Simulation summary

trigonal PtPBr in P3m1, trigonal, 2D slab, 1-layer-thick film
functional: DFT-LDA
remark: doubtful: it includes the strain energy of another functional's geometry
formation energy: -0.35 eV/atom

2H-WSSe in P6$_3$mc, hexagonal, 2D slab, 1-layer-thick film
functional: PET-OMAD-S+D3(BJ) (machine-learned potential)
formation energy: -0.63 eV/atom

orthorhombic ordered Hf$_{0.5}$Zr$_{0.5}$Si$_2$ in Pmma, orthorhombic
functional: GGA-PBE
formation energy: -0.61 eV/atom

tetragonal ScIn$_3$Te$_4$ in I$\bar{4}$2m, tetragonal
functional: MACE-MPA-0 (machine-learned potential)
formation energy: -0.52 eV/atom

orthorhombic PdPt$_3$S$_4$ in Fmmm, orthorhombic
functional: MACE-MPA-0 (machine-learned potential)
formation energy: -0.43 eV/atom

orthorhombic CaMgF$_4$ in Cmmm, orthorhombic
functional: GGA-PBE
formation energy: -3.66 eV/atom

rock-salt LaAs in Fm-3m
functional: GGA-PBEsol
formation energy: -1.54 eV/atom
experiment: formation enthalpy = -73 kcal/mol (NaCl structure)

NaTl-type LiZn
functional: revPBE
remark: doubtful: it includes the strain energy of another functional's geometry
formation energy: -0.17 eV/atom

ordered PtPdSe$_2$Te$_{0.5}$S$_{1.5}$, 2D slab
functional: GGA-PBEsol
remark: doubtful: it includes the strain energy of another functional's geometry
formation energy: -0.23 eV/atom

trigonal ordered In$_{0.5}$Al$_{0.5}$P$_{0.5}$Sb$_{0.5}$ in P3m1, trigonal
functional: PET-OMAD-S (machine-learned potential)
formation energy: -0.18 eV/atom

hexagonal TiCo$_6$Si$_5$Ge in P$\bar{6}$m2, hexagonal
functional: DFT-LDA
remark: doubtful: it includes the strain energy of another functional's geometry
formation energy: -0.64 eV/atom

rock-salt scandium mononitride
functional: GGA-PBEsol
formation energy: -2.09 eV/atom
experiment: formation enthalpy = -284.5 kJ/mol (single crystal, 298 K)

orthorhombic ordered Hf$_{0.5}$Ti$_{0.5}$N in Pmmn, orthorhombic
functional: GGA-PBE
formation energy: -1.66 eV/atom

monoclinic KH$_2$P in P2$_1$/m, monoclinic
functional: GGA-PBEsol
remark: doubtful: it includes the strain energy of another functional's geometry
formation energy: -0.28 eV/atom

tetragonal ordered AlP$_{0.25}$As$_{0.5}$Sb$_{0.25}$ in P$\bar{4}$2m, tetragonal
functional: GGA-PBE
formation energy: -0.40 eV/atom

orthorhombic PbGeCl$_4$ in Pmn2$_1$, orthorhombic
functional: RPBE
formation energy: -1.02 eV/atom

cubic ordered NaZn$_{0.5}$Hg$_{0.5}$H$_3$ in Fm$\bar{3}$m, cubic
functional: PET-MAD-S 1.6 (machine-learned potential)
formation energy: 0.04 eV/atom

Hf2ZrSSe5 in Cm
functional: DFT-LDA
remark: doubtful: it includes the strain energy of another functional's geometry
formation energy: -1.39 eV/atom

ferroelectric LN in R3c, rhombohedral
functional: GGA-PBEsol
remark: doubtful: it includes the strain energy of another functional's geometry
formation energy: -2.64 eV/atom
experiment: formation enthalpy = -1342 kJ/mol (rhombohedral, powder, 298 K, oxide melt solution calorimetry with thermochemical cycle)

trigonal ordered Ga$_{0.5}$In$_{0.5}$As$_{0.125}$P$_{0.375}$Sb$_{0.5}$ in P3m1, trigonal
functional: DFT-LDA
remark: doubtful: it includes the strain energy of another functional's geometry
formation energy: -0.14 eV/atom

orthorhombic CuAlSnO$_4$ in Imma, orthorhombic
functional: GGA-PBEsol
remark: doubtful: it includes the strain energy of another functional's geometry
formation energy: -1.66 eV/atom

monoclinic In$_5$GaSbPAs$_4$ in Pm, monoclinic
functional: PBE+D3
remark: doubtful: it includes the strain energy of another functional's geometry
formation energy: -0.21 eV/atom

cubic ordered Zn$_{0.5}$Cd$_{0.5}$Rh$_2$O$_4$ in F$\bar{4}$3m, cubic
functional: r2SCAN meta-GGA
remark: doubtful: it includes the strain energy of another functional's geometry
formation energy: -1.11 eV/atom

Ni2GeSi in P21/m
functional: optB88-vdW
formation energy: -0.32 eV/atom

hexagonal ScTaInC in P$\bar{6}$m2, hexagonal
functional: PET-OMAD-S (machine-learned potential)
formation energy: -0.60 eV/atom

tetragonal La$_6$PbSn in P4/mmm, tetragonal
functional: LAK
remark: doubtful: it includes the strain energy of another functional's geometry
formation energy: -0.42 eV/atom

Bi2Sc2S3Te3 in Cm
functional: PET-OMat-S+D3(BJ) (machine-learned potential)
formation energy: -0.92 eV/atom

InAl3As3Sb in Cm
functional: GGA-PBEsol
formation energy: -0.28 eV/atom

monoclinic ordered In$_{0.5}$Al$_{0.25}$Ga$_{0.25}$S$_{0.5}$Te$_{0.5}$ in C2, monoclinic
functional: GGA-PBE
formation energy: -0.28 eV/atom

monoclinic Al$_3$V$_3$C$_4$O$_4$ in Pm, monoclinic
functional: r2SCAN meta-GGA
remark: doubtful: it includes the strain energy of another functional's geometry
formation energy: -1.20 eV/atom

triclinic ordered Si$_{0.5}$Ge$_{1.5}$N$_2$O in P1, triclinic
functional: GGA-PBE
formation energy: -0.77 eV/atom

trigonal Pd$_3$PtTe$_4$ in P$\bar{3}$m1, trigonal
functional: GGA-PBE
remark: doubtful: it includes the strain energy of another functional's geometry
formation energy: -0.23 eV/atom